Calculated properties

orthorhombic potassium difluorophosphate (Pnma, No. 62) was studied in r²SCAN+rVV10, where its volume per atom equals 14.7 A^3/atom. In the lab, KPO2F2 (Pnma) shows a volume of 15.87 Å³/atom (diffraction).
monoclinic Bi₄O₅Se (P2/c, No. 13) (compare: mixture) was studied in PBEsol against the same mixture, where its E(compound) − E(competing-phase mixture) in PBEsol equals 31 meV atom⁻¹.
monoclinic boron carbide (Cm, No. 8) was studied in PBE, where its volume per atom equals 7.3 A^3/atom.
Within r²SCAN+rVV10, orthorhombic LuAcS₃ (Pnma, No. 62) is found to have a crystal density of 7.00 g cm⁻³, a decomposition energy ΔE_d (compound minus competing phases) of 19 meV atom⁻¹ and a cohesive energy of the solid of 6.01 eV per atom.
monoclinic Sr₂InTaO₆ (C2, No. 5) was studied in r²SCAN, where its volume per atom equals 13.5 A^3/atom. In the lab, Sr2InTaO6 (C2/m) shows a volume of 13.61 Å³/atom (diffraction).
orthorhombic barium hexafluorohafnate (Pmma, No. 51) was studied in HSE06, where its calculated VBM–CBM gap equals 8.42 eV.
NaCuZrS3 (Cmcm) was studied in r²SCAN+rVV10, where its volume per atom equals 19.1 A^3/atom.
Within r²SCAN+U, rhombohedral ferric chloride (R3̄c, No. 167) is found to have a highest magnetic moment on any atom of 4.01 Bohr magnetons, a magnetic polarization J of 0.00 T and an energy of the lowest non-ferromagnetic order relative to the ferromagnetic state of -130.6 meV per magnetic atom. As measured, FeCl3 (rhombohedral) has an ordered moment of 4.3 μB (for Fe, neutron diffraction).
LiCuSe (P4/nmm) was studied in HSE06, where its calculated VBM–CBM gap equals 2.02 eV.
Within r²SCAN, cubic Mo₆Co₆C (Fd3̄m, No. 227) is found to have a volume per atom of 12.4 A^3/atom.
InI (Cmcm) was studied in r²SCAN, where its crystal density equals 5.31 g cm⁻³, its decomposition energy ΔE_d (compound minus competing phases) equals -42 meV atom⁻¹ and its cohesive energy of the solid equals 2.37 eV per atom. Experiment gives it a density of 5.31 g/cm³ (orthorhombic, 298 K) and a cohesive energy of 2.35 eV per atom.
BaFe2OS2 (Pmmn) was studied in r²SCAN, where its formation energy from the elements equals -1.50 eV per atom.